DFT results

Formula  Space group  System  Functional  Remark  Mean atomic volume [Å³/atom]  measured
Sn  Pm$\bar{3}$n, #223  -  DFT-HSE06  -  28  Sn (I41/amd): volume 27.05 Å³/atom (diffraction)
ordered Zn$_{0.2}$Hg$_{0.8}$Se$_{0.8}$Te$_{0.2}$  I$\bar{4}$m2, #119  -  DFT-r2SCAN  -  29  -
Li$_2$HgBr$_4$  I$\bar{4}$2m, #121  P = 1 GPa  DFT-r2SCAN  -  27  -
InB4P4Sb  I-4  -  rSCAN  -  15  -
La$_2$O  P4/mmm, #123  -  SevenNet-0 (machine-learned potential)  -  24  -
Zr$_3$MoC$_2$N$_2$  P$\bar{6}$m2, #187  -  DFT-r2SCAN  -  12  -
TaNb$_2$Ti$_2$N$_5$  P3m1, #156  -  DFT-r2SCAN  -  10  -
ordered Ga$_{2.5}$Al$_{0.5}$NP$_2$  P3m1, #156  -  DFT-r2SCAN  -  17  -
CS14  R-3m  at 4.5 GPa  r2SCAN+D3(BJ)  -  21  CS14 (R-3m) at ambient pressure: volume 25.30 Å³/atom (diffraction)
AgInGa$_4$Te$_2$S$_2$Se$_4$  P2, #3  -  DFT-r2SCAN  -  27  -
BTe  P$\bar{3}$m1, #164  -  r2SCAN+D3(BJ)  -  21  -
Si$_2$Al  P4/mmm, #123  -  SCAN  -  15  -
MgS  P3m1, #156  -  r2SCAN+D3(BJ)+SOC  -  22  MgS (Fm-3m): volume 17.61 Å³/atom (diffraction)
Co3IrGeSi3  R3  -  DFT-HSE06  -  11  -
ordered Mg$_{0.25}$Zn$_{0.75}$Se$_{0.5}$S$_{0.25}$Te$_{0.25}$  Pm, #6  -  PET-MAD-S 1.6 (machine-learned potential)  -  24  -
ZrSiC$_2$  P3m1, #156  (0001) in-plane biaxial strain of -2.4%  DFT-PBEsol  -  13  -
Mn₃AgN  P4̄m2  -  MACE-MPA-0 (machine-learned potential)  doubtful  12  Mn3AgN (Pm-3m): volume 12.99 Å³/atom (diffraction)
ordered Mg$_{0.75}$Zn$_{0.25}$O  P3m1, #156  uniaxial [0001] strain of +2%  rigid-ion Morse (force field)  -  12  -
ZrWAlC  P$\bar{3}$m1, #164  -  DFT (LDA)  -  15  -
Lu$_2$C$_3$N$_6$  R$\bar{3}$c, #167  -  SevenNet-l3i5 (machine-learned potential)  -  15  volume 15.13 Å³/atom (293 K, diffraction)
YAuOSe  P4/nmm, #129  -  MS-PBEl  -  18  -
zinc-blende ZnSe  F$\bar{4}$3m, #216  -  DFT (LDA)  -  22  volume 22.55 Å³/atom (diffraction)
3C-Ag  -  uniaxial [110] strain of -2%  MEAM (force field)  -  17  unstrained Ag (Fm-3m): volume 17.05 Å³/atom (293 K, diffraction)
Ca$_2$In$_2$S$_5$  P$\bar{3}$m1, #164  (0001) in-plane biaxial strain of +0.8%  HSE06+D3  -  25  -